Compound & Symmetry & System & Functional & Remark & Result & experimental value \\
\hline
Zn11Co6Sc2 & Cm, No. 8 & - & PBEsol & - & maximum magnetic moment on an individual atom 1.43 μ_B; saturation magnetic polarisation Js 0.27 T; magnitude of the spin polarisation P at the Fermi energy 35 %; energy of the lowest non-ferromagnetic order relative to the ferromagnetic state 41 meV per magnetic atom & - \\
Cu4Y5Si4Br2 & P-3m1, No. 164 & - & PBE & - & theoretical density 4.84 g cm⁻³; energy relative to competing phases -16 meV per atom; atomisation energy per atom 4.66 eV atom⁻¹; DOS at the Fermi level 0.64 per eV per atom & - \\
Ba3SiO5 & I4/mcm, No. 140 & - & DD-r²SCANH with spin-orbit coupling & - & bandgap difference (lowest direct − fundamental, DD-r2SCANH) 0.03 eV & - \\
Ba4N2Te & P2/m, No. 10 & - & r2SCAN & - & cell volume per atom 34.2 Å³/atom & - \\
SrLaTiMoO6 & Pc & - & r2SCAN & - & calculated direct band gap 1.00 eV & - \\
Cu2NiO4 & P2/m & - & r2SCAN & - & net magnetic moment μ 0.00 μB/atom & - \\
ReMoVB6 & P3m1, No. 156 & - & r2SCAN & - & cell volume per atom 8.8 Å³/atom & - \\
CrMnKSe2 & P3m1, No. 156 & - & r2SCAN & - & formation energy per atom -0.93 eV atom⁻¹ & - \\
Pb2MgReO6 & Fm-3m & - & r2SCAN & - & net magnetic moment μ 0.10 μB/atom & - \\
AlGaCo2 & Fm-3m, No. 225 & - & r2SCAN & - & theoretical density 7.74 g cm⁻³; energy relative to competing phases 2 meV per atom; atomisation energy per atom 4.33 eV atom⁻¹; DOS at the Fermi level 0.21 per eV per atom & - \\
Bi3InSe6 & R3m & - & r²SCAN+rVV10 & - & calculated electronic band gap 0.78 eV & Bi1.5In0.5Se3 (alloy, R-3m): band gap = 0.6 eV (film, optical) \\
BeLi2H4 & P-42c, No. 112 & - & a fit to the RPA's screening (on r²SCAN's bands) & - & inverse screening length 1.05 Å⁻¹ & - \\
scacchite (MnCl2) & - & - & HSE06 & - & lowering of the HSE06 energy gap when all spins are set parallel 0.10 eV; HSE06 energy gap of the FM spin configuration 4.63 eV & - \\
Ni2Mg3F12 & R3, No. 146 & - & r²SCAN+U & the magnetic order is undecided & net magnetic moment μ 0.12 μB/atom & - \\
Li2SrSnSe4 & I-42m & - & HSEsol & - & calculated direct band gap 2.57 eV; calculated energy gap including spin-orbit interaction 2.56 eV; theoretical density 4.50 g cm⁻³; energy relative to competing phases -18 meV per atom & - \\
MoNbLi2O4 & P-6m2, No. 187 & - & r2SCAN & - & cell volume per atom 9.3 Å³/atom & - \\
CoPb2TeO6 & R-3, No. 148 & - & r²SCAN+U & - & theoretical density 8.95 g cm⁻³; energy relative to competing phases 19 meV per atom & CoPb2TeO6 (cubic, Fm-3m): density = 8.994 g/cm³ (single crystal, X-ray density from cell) \\
SrAg2As2 & I4/mmm & - & r²SCAN+rVV10 & - & cell volume per atom 21.9 Å³/atom & - \\
LiMoCl4 & P2/c & - & r²SCAN+rVV10 & - & calculated electronic band gap 2.27 eV & - \\
Re3Os4Pd & P-6m2 & - & PBE & - & net magnetic moment μ 0.00 μB/atom & - \\
ScB3C3 & R3c & no spin & PBE & - & cell volume per atom 7.7 Å³/atom & - \\
Bi2Ge2PoTe4 & R3m, No. 160 & - & r²SCAN+D4, harmonic & - & lowest Γ-point optical phonon frequency (r2SCAN, negative if imaginary) 23 cm⁻¹; largest vibrational wavenumber at the Brillouin-zone centre (r2SCAN, LO shift omitted) 176 cm⁻¹; ω_min at cell-doubling q-points (r2SCAN, negative if imaginary) 10 cm⁻¹; wavenumber of the largest imaginary mode at the r²SCAN level (written as negative, 0 if absent) 0 cm⁻¹; upper limit of the r2SCAN phonon spectrum 176 cm⁻¹; avg. phonon freq. (DFT, r2SCAN) 84 cm⁻¹ & - \\
RhPtO4 & I4_1md, No. 109 & - & r2SCAN & the magnetic order is undecided & net magnetic moment μ 0.14 μB/atom & - \\
YCsFr2Br6 & Fm-3m, No. 225 & - & G0W0 with spin-orbit coupling & - & calculated electronic band gap 6.61 eV & - \\
FeRa3O5 & I4/mcm, No. 140 & - & r2SCAN & - & formation energy per atom -2.38 eV atom⁻¹ & - \\
TaAgS2 & P6_3mc, No. 186 & - & r²SCAN+rVV10 & - & formation energy per atom -0.87 eV atom⁻¹ & - \\
ZnCdMg4N4 & P4/mmm, No. 123 & - & HSE06 & - & calculated electronic band gap 2.37 eV & - \\
La2Os2I & P63/mmc & - & r²SCAN+rVV10 & the magnetic order is undecided & net magnetic moment μ 0.00 μB/atom & - \\
CaCsAs & P4/nmm, No. 129 & - & G0W0@r²SCAN, before the exciton & - & calculated QP gap Eg (G₀W₀, no e–h interaction) 2.60 eV & - \\
RaTe & Pm-3m, No. 221 & - & HSEsol & - & calculated direct band gap 1.71 eV; calculated energy gap including spin-orbit interaction 1.53 eV; theoretical density 7.55 g cm⁻³; energy relative to competing phases 108 meV per atom & - \\
ArTlTaCl6 & F-43m, No. 216 & - & HSE06 & - & calculated electronic band gap 3.83 eV & - \\
Nb13Sb3 & Fm-3, No. 202 & - & PBE & - & theoretical density 8.79 g cm⁻³; energy relative to competing phases 3 meV per atom; atomisation energy per atom 6.40 eV atom⁻¹; DOS at the Fermi level 0.95 per eV per atom & - \\